First-principles data

[PBEsol] CoSe in I4/m: calculated E_gap = 0.00 eV
[HSE06] SbAsP2Se6 in P1: calculated E_gap = 0.73 eV
[r²SCAN] Ni2ZrS4 in I41/a: calculated E_gap = 0.31 eV
[HSE06] Li2SiO3 in C2/m: calculated E_gap = 8.91 eV
[HSE06] ScCr(BO3)2 in R-3: calculated E_gap = 4.59 eV
[r²SCAN] NaTlS2 in R-3m: calculated E_gap = 1.05 eV
[HSE06] Rb2MgF4 in Fd-3m: calculated E_gap = 7.94 eV
[HSE06] orthorhombic PbBr2: calculated E_gap = 4.02 eV [measured: band gap = 4.1 eV (8 K, two-photon excitation spectroscopy)]
[HSE06] CaTh2Br6 in C2/m: calculated E_gap = 0.00 eV
[r²SCANh] SbO2F in Cc: calculated E_gap = 3.16 eV
[HSE06] SrAgAs in P-6m2: calculated E_gap = 0.00 eV
[r²SCAN] Sr2IrTaO6 in I4/m: calculated E_gap = 1.78 eV
[r²SCAN] CaIn2As2 in P63/mmc: calculated E_gap = 0.32 eV
[r²SCAN] KLiTe in P63/mmc: calculated E_gap = 2.96 eV
[HSE06] Ba8Mn13Pd3O40 in P2/m: calculated E_gap = 2.52 eV
[PBEsol] Ni3SnSiP in Cmc21: calculated E_gap = 0.00 eV
[DD-r²SCANH with spin-orbit coupling] Cs2PtAs2 in Cmcm: calculated E_gap = 1.52 eV
[HSE06] NaBe2F5 in Cm: calculated E_gap = 8.75 eV
[HSE06] NaPrMn2O6 in Pmn21 (remark: 4f levels left out): calculated E_gap = 2.36 eV
[an optimally tuned hybrid with spin-orbit coupling] NaGaF4 in I41/a: calculated E_gap = 11.52 eV
[r²SCAN] TlAl3Te5 in Cc: calculated E_gap = 2.29 eV
[HSE06] KBi3O4F2 in Cm: calculated E_gap = 3.53 eV
[r²SCAN+rVV10] Tl2Zn3Se4 in C222: calculated E_gap = 1.46 eV
[GW (G₀W₀@r²SCAN)] Cs4CaCdSe4 in I222, start: r²SCAN: calculated E_gap = 3.90 eV